Li2TaNbO4 (Amm2) | r2SCAN+rVV10 | average volume per atom 9.4 Å3/atom
CuAlSiTe4 (#82) | r2SCAN+rVV10 | average volume per atom 28.5 Å3/atom
NbRh5 (#65) | DFT (r2SCAN) | average volume per atom 14.3 Å3/atom
HfZr4N4 (I4/m) | DFT (r2SCAN) | average volume per atom 13.3 Å3/atom
Cu2Sc5Te8 (#166) | rev-vdW-DF2 | average volume per atom 26.9 Å3/atom
Tl2CuVSe4 (#13) | r2SCAN+rVV10 | average volume per atom 25.9 Å3/atom
Ti4VO8 (#1) | r2SCAN+U | average volume per atom 11.5 Å3/atom
Ca10Ac5P4NI20 (P1) | DFT (r2SCAN) | average volume per atom 39.6 Å3/atom
Ca2Pd6B (Fm-3m) | DFT-PBEsol | average volume per atom 15.5 Å3/atom
EuB2O4 (#56) | hybrid DFT (HSE06) | average volume per atom 11.5 Å3/atom [observed: EuB2O4 (Pbcn): volume = 12.34 Å³/atom (diffraction)]
Ga7Ge9Te8 (#160) | DFT (LDA) | average volume per atom 26.5 Å3/atom
YPd (#63) | DFT (r2SCAN) | average volume per atom 22.3 Å3/atom
CsPb26Se26F (#225) | DFT (r2SCAN) | average volume per atom 29.5 Å3/atom
PdHf2Te2 (I4/mmm) | r2SCAN+rVV10 | average volume per atom 23.2 Å3/atom
Sn3Nb4O16 (C2) | hybrid DFT (HSE06) | average volume per atom 12.2 Å3/atom
NaPtIr2Te6 (#162) | r2SCAN+rVV10 | average volume per atom 26.5 Å3/atom